* Nb3P4Ta (space group C2): PET-OMAD-S (machine-learned potential) shear modulus (Hill average) 97.24 GPa, Young's modulus (Hill average) 247.8 GPa, highest zone-centre vibration of the computed cell 390.8 cm⁻¹, energy of mixing from NbP and TaP in the I41md structure -1.808 meV/atom
* (010) N2TaZr surface (space group C2/m), t_film = 6.1 Å: DFT-LDA density of states within about 0.2 eV of the Fermi level 0.514 states/eV per atom
* (11-20) AlBP2 surface (space group R3m), t_film = 3.5 Å: revTPSS ionization potential 5.72 eV
* Hf2S8TiZr (space group C2/m), sheet, 2 monolayers: PBE+D3(BJ) mean distance to the nearest neighbour 2.493 Å, height between the outermost atoms 8.712 Å, mean spacing of the layers 5.727 Å
* CsPt3RbS4 (space group Fmm2): RPBE (remark: doubtful: it relaxed to a cell whose proportions differ from the given one's by over 8%) hole mass (harmonic mean over directions) 2.609 m_e, energy of mixing from Cs2Pt3S4 and Rb2Pt3S4 in the Fmmm structure 0.048 meV/atom
* half-Heusler PtSbY: r2SCAN+rVV10 shear modulus (Hill average) 54.42 GPa, Young's modulus (Hill average) 140.4 GPa, elastic constant C11 183.4 GPa, elastic constant C12 75.45 GPa, elastic constant C44 54.71 GPa, Poisson's ratio (Hill average) 0.290
* LaO6Y3 (space group P3m1), calcium on the yttrium site (CaY) (site 1 of 3), 1-in-12 replacement: r²SCAN net spin moment of the cell 1 μB, largest spin moment on one atom 0.256 μB
* Al3GaO6 (space group R3): PBEsol+D3(BJ) calculated widest gap near the Fermi level 4.789 eV, calculated gap between filled and empty levels 4.789 eV [measured: Al3GaO6 (alloy, R-3c): band gap 7.88 eV (film, XPS energy-loss onset)]